Calculations on NaRuTeO6 (space group P2/c) with r2SCAN+rVV10 yield a D_calc of 5.03 g/cc, an energy relative to competing phases of 7 meV/atom and a cohesion energy of 4.34 eV atom⁻¹.
With r2SCAN, we obtain for W4CoB (space group I422) a highest magnetic moment on any atom of 0.90 Bohr magnetons, a spontaneous magnetization of 0.17 T, an abs(P(EF)) of 12 % and an E(lowest non-FM order) − E(FM) of 2 meV per magnetic atom.
Calculations on NaBaBO3 (space group C2/m) with PBE0 yield a computed bandgap of 6.23 eV.
With r2SCAN+U, we obtain for MnVO2 (space group R-3m) a formation energy of -2.05 eV atom⁻¹.
Calculations on LuZrHgGa2 (space group Cmmm) with r2SCAN yield a formation energy of -0.55 eV atom⁻¹.
Calculations on AgMn2O4 (space group P2/m) with r2SCAN+U (remark: the magnetic order is undecided) yield a highest magnetic moment on any atom of 3.38 Bohr magnetons, a spontaneous magnetization of 0.87 T and an E(lowest non-FM order) − E(FM) of 0.0 meV per magnetic atom.
With r2SCAN+U, we obtain for MoF3 (space group R-3c) a magnetization M of 0.00 μB per atom.
With PBE, we obtain for Sr2BrClF2 (space group Pmma) a magnetization M of 0.00 μB per atom.
With r2SCAN, we obtain for Fe2NiBe3 (space group R-3m) a magnetization M of 0.83 μB per atom.
Experimentally, HfO2 (P21/c) has a volume of 11.53 Å³/atom (diffraction). With PBE, we obtain for HfO2 (space group P-3m1) a volume of 17.5 Å³ per atom.
With PBE, we obtain for Mg2NiMnO4 (space group P4/mmm) a D_calc of 4.78 g/cc, an energy relative to competing phases of 204 meV/atom, a cohesion energy of 4.83 eV atom⁻¹ and a total density of states (TDOS) at EF of 0.31 per eV per atom.
With HSE06, we obtain for Lu2MgO4 (space group Pbam) a volume of 11.7 Å³ per atom.